First-principles data

At the r2SCAN+D3(BJ) level, 4H-gallium monoselenide shows an electron effective mass of 0.14 electron masses. Experiment gives GaSe (hexagonal, P63/mmc) an electron mass of 0.5 m_e (in the basal plane).

According to WC, a two-dimensional crystal of NbSSe (R3m, No. 160) (1 ML) has a density of states within about 0.2 eV of the Fermi level of 0.903 states/eV per atom.

According to PET-OMat-S (machine-learned potential), a neutral Ta-on-Al antisite (site 1 of 6) in Ti2TaNbAl12 (Pmmm) (32-atom cell, from the pure elements) has a formation energy of 0.9 eV.

At the PBE level, a (100)-oriented surface of costibite (cobalt sulfoantimonide) (t_film = 3.6 Å) shows an ionization energy of 4.8 eV.

According to PET-OMat-S (machine-learned potential), a (0001)-oriented surface of CoAlO3 (R-3, No. 148) (t_film = 8.6 Å) has a surface energy of 1.5 J/m².

At the LDA level, a (11-20)-oriented surface of CdGeN2 (cadmium germanium nitride) (R3m, No. 160) (t_film = 8.4 Å) (remark: doubtful: it includes the strain energy of another functional's geometry) shows a surface energy of 0.9 J/m².

According to HSE06@PBE, a (10-10)-oriented surface of w-boron nitride (P63mc, No. 186) (t_film = 15.5 Å) has a calculated band gap of 5.3 eV. In the lab, bulk BN (hexagonal, P63/mmc) shows a band gap of 6.0 eV.

At the PBEsol level, a (101)-oriented surface of L10 NiFe (P4/mmm, No. 123) (t_film = 4.1 Å) (remark: doubtful: it includes the strain energy of another functional's geometry) shows a surface energy of 2.8 J/m².

At the PBE level, the (010) surface of orthorhombic MgSiN2 (Pna21) (9.7 Å film) shows a surface energy of 1.9 J/m².

At the PBEsol+D3(BJ) level, a two-dimensional crystal of SbGaSe2Te (R3m, No. 160) (2-layer) (remark: doubtful) shows a density of states within about 0.2 eV of the Fermi level of 0.162 states/eV per atom.

At the LDA level, CdHgSTe (P3m1, No. 156) shows a bulk modulus of 54 GPa.

At the LDA level, a two-dimensional crystal of α-stannous selenide (3-layer) shows an ionization energy of 4.7 eV. In experiments on SnSe (orthorhombic (GeS-type, Pnma)), the ionisation energy is 4.92 eV ((100) face, XPS secondary cut-off).